Computed values

- cesium silver bismuth bromide (I4/mmm), I substitutional on Br, substitution level 1/18: HSE06 calculated maximum gap around the Fermi energy 1.991 eV, calculated gap between the highest occupied and lowest unoccupied levels 1.991 eV [lab value: Cs2AgBiBr6 (double perovskite, Fm-3m): band gap = 2.19 eV (earlier high-pressure experiment)]
- BaAl2O4 (P6322), P substituting for O (5-fold site), 1 in 24: HSE06 calculated maximum gap around the Fermi energy 2.790 eV, calculated gap between the highest occupied and lowest unoccupied levels 1.089 eV, net magnetic moment of the simulation cell (spin only) 1 Bohr magnetons, maximum local spin moment 0.343 Bohr magnetons [lab value: undoped BaAl2O4 (P63): band gap = 5.8 eV (approximate)]